DFT results

Compound & Symmetry & Method & Remark & Mean atomic volume [Å³/atom] & lab value \\
\hline
CO2 & Fm-3m & LDA & - & 7.1 & CO2 (Pa-3): volume 14.82 Å³/atom (150 K, diffraction) \\
TiCo2 & Cmmm & PBEsol & - & 11.5 & TiCo2 (Fd-3m): volume 12.55 Å³/atom (diffraction) \\
ZnPb2SnTe4 & P2/m & r2SCAN & - & 31.2 & - \\
BaSrCuP2 & Cmc21 & LDA & doubtful: it relaxed to a cell whose proportions differ from the given one's by over 8% & 24.5 & - \\